Calculated properties

| Formula | Symmetry | System | measured | Method | Remark | Electron affinity [eV] |
|---|---|---|---|---|---|---|
| Sr2HfZrO6 | P21/c | (001) surface, 5.9 Å film | - | r2SCAN+rVV10 | - | 1.58 |
| BeSnP2 | - | (110) film, about 10 Å thick (on the ordered crystal's own axes) | - | DFT-PBEsol | - | 4.86 |
| hexagonal CdS | - | (11-20)-oriented surface, 6.2 Å thin film | CdS (P63mc): electron affinity = 4.8 eV (single crystal, photoemission) | PBEsol+D3(BJ) | - | 3.73 |
| sphalerite ZnSe | - | (110)-oriented surface, 9.8 Å thin film | electron affinity = 4.12 eV ((110) face, photoemission ionisation energy minus band gap) | DFT-HSE06 | - | 3.18 |
| PbHgTe<sub>2</sub> | R3m, No. 160 | 2D slab, 2 layers thick | - | PBE+D3(BJ) | doubtful | 4.72 |
| InGaAl2N4 | P3m1 | (11-20) surface, 6.5 Å film | - | AM05 | - | 3.97 |
| NaCl | - | (110)-oriented film, approximately 8 Å thick, with Ag on the outermost Na sites | - | DFT-PBE | - | 4.37 |
| ordered Hf<sub>0.5</sub>Zr<sub>0.25</sub>Ti<sub>0.25</sub>S<sub>2</sub> | P2/m, No. 10 | 2D slab, 3 layers thick | - | vdW-DF-C09 | - | 5.58 |
| hexagonal-diamond Ge | P63/mmc | (11-20) surface, 10.0 Å film, hydrogen-capped | - | HSEsol | - | 3.20 |
| In2AlAs2Sb | P3m1 | (11-20) surface, 8.7 Å film | - | DFT-HSE06 | - | 3.71 |
| KNa<sub>2</sub>AuO<sub>2</sub> | Pnnm, No. 58 | (001)-oriented surface, 4.0 Å thin film | - | DFT-PBE | - | 0.86 |
| ordered WS<sub>1.5</sub>Se<sub>0.5</sub> | Pmn2<sub>1</sub>, No. 31 | 2D slab, 2 layers thick | - | DFT-HSE06 | doubtful | 4.16 |
| BaSbBr | Fdd2, No. 43 | (010)-oriented surface, 12.8 Å thin film | - | DFT-PBEsol | - | 3.35 |
| ordered CdS<sub>0.6</sub>Se<sub>0.4</sub> | R3m, No. 160 | (11-20)-oriented surface, 8.4 Å thin film | - | SCAN | - | 4.21 |
| 3R-MoSSe | R3m | sheet, 3 layers | - | HSE06@PBE | doubtful | 5.07 |
| A-type Y<sub>2</sub>O<sub>3</sub> | - | (11-20)-oriented surface, 11.0 Å thin film | Y2O3 (Ia-3): electron affinity = 1.84 eV | DFT (LDA) | - | 1.86 |
| ordered Cs<sub>0.5</sub>Rb<sub>0.5</sub>AuSe | Amm2, No. 38 | (010)-oriented surface, 14.3 Å thin film | - | DFT-PBE | - | 2.49 |
| PbSbO<sub>2</sub>Br | I4mm, No. 107 | (100)-oriented surface, 7.9 Å thin film | - | DFT-HSE06 | - | 3.39 |
| GaBP<sub>2</sub> | R3m, No. 160 | (11-20)-oriented surface, 7.1 Å thin film | - | DFT-PBEsol | - | 4.65 |
| HfSiSe | P4/nmm, No. 129 | (100)-oriented surface, 7.1 Å thin film | - | DFT-PBEsol | - | 4.75 |
| AgGaS<sub>2</sub> | - | (110)-oriented film, thickness ≈ 8 Å, indices referred to the ordered cell, Te substituted for the outermost S | - | DFT-r2SCAN | - | 3.68 |
| rutile-type CaBr2 | P42/mnm | (001) surface, 4.4 Å film | - | PBEsol+D3 | - | 2.60 |
| Al<sub>2</sub>GeSiO<sub>7</sub> | Cm, No. 8 | (010)-oriented surface, 3.9 Å thin film | - | HSE06@PBE | - | 4.14 |
| BiSbSeTe<sub>2</sub> | - | 2D slab | - | DFT-r2SCAN | - | 4.47 |